- ordered Mg0.375Cd0.625S0.875Se0.125 [P3m1]: PBEsol electron effective mass 0.16 m_e
- WSe3 [Pm-3m]: PBE+D3(BJ) ρ 5.929 g/cm^3, mean distance to the closest neighbouring atom 2.451 Å, cell parameter a 4.903 Å, shortest W–X distance (X any atom) 2.451 Å
- GeCdSeTe [P-6m2], lattice parameters set to GeZnSeTe values: SCAN electronic density of states near the Fermi level (within about 0.2 eV) 0.531 states/eV per atom
- delta′-dititanium nitride, (001) in-plane biaxial strain of -1.6%: PBEsol cell parameter a 4.041 Å, c-axis length 8.855 Å, ρ 5.042 g/cm^3, mean distance to the closest neighbouring atom 2.028 Å, shortest bond length from N to its first coordination sphere 2.028 Å, maximum distance from N to its first-shell neighbors 2.042 Å; vs observed: unstrained Ti2N (P42/mnm): density 4.913 g/cm³ (X-ray density); unstrained Ti2N (α, tetragonal, I41/amd): a = 4.14, c = 8.805 Å
- CoPt3Ni2Cu6 [Pmm2]: PET-OMat-S (machine-learned potential) bulk modulus K 173 GPa
- rock-salt indium(II) selenide: PBE+D3(BJ) isotropic aggregate V_P 3.426 km/s, aggregate shear-wave velocity V_S 1.498 km/s, Debye temperature (elastic) 172.5 K; vs observed: InSe (hexagonal): Debye temperature 190 K
- EuGe2-type barium silicide: PBE ΔH_f -0.37 eV per atom; vs observed: BaSi2 (Pnma): formation enthalpy -140 kJ/mol (powder, Knudsen effusion vapour pressures)
- GaN5O14 [I-4]: HSE06@PBE theoretical minimum vertical band gap 3.954 eV